First-principles data

## B2 Co1 Mn1 (Pmn21)
SevenNet-l3i5 (machine-learned potential) results
mean atomic volume: 8 Å³ per atom

## C1 Ge1 Si2 (P63mc), (0001) in-plane biaxial strain of +3%
DFT (LDA) results
mean atomic volume: 15 Å³ per atom

## potassium tellurate(IV) (P-3), (0001) in-plane biaxial strain of -1.5%
PET-OMat-S+D3(BJ) (machine-learned potential) results
mean atomic volume: 20 Å³ per atom
experimental value: unstrained K2TeO3 (P-3): volume = 20.11 Å³/atom (diffraction)

## I1 In1 O3 (P63)
DFT-PBEsol results
mean atomic volume: 15 Å³ per atom